DFT results

| Formula | Symmetry | Method | Volume [Å³ per atom] | experimental value |
|---|---|---|---|---|
| TaRhAu | I4mm | r2SCAN meta-GGA | 16.3 | - |
| Sr2Pd3CuBi4 | P-4m2 | SevenNet-0 (machine-learned potential) | 26.2 | - |
| Ba₂SrScO₆ | Fm3̄m | DFT (PBEsol) | 16.5 | - |
| In₂B₄N₃As₃ | Amm2 | rVV10 | 16.8 | - |
| elemental lithium (Li) | Fm3̄m | r²SCAN-L | 19.2 | volume 21.35 Å³/atom (diffraction) |
| B2 ruthenium monoaluminide | - | PET-MAD-S 1.6 (machine-learned potential) | 13.2 | volume 13.39 Å³/atom (diffraction) |
| ZrAgAl | Imma | PET-MAD-S 1.6 (machine-learned potential) | 18.0 | - |
| ordered Ga₀.₄In₀.₆N | C2/m | HSE06 hybrid DFT | 11.3 | - |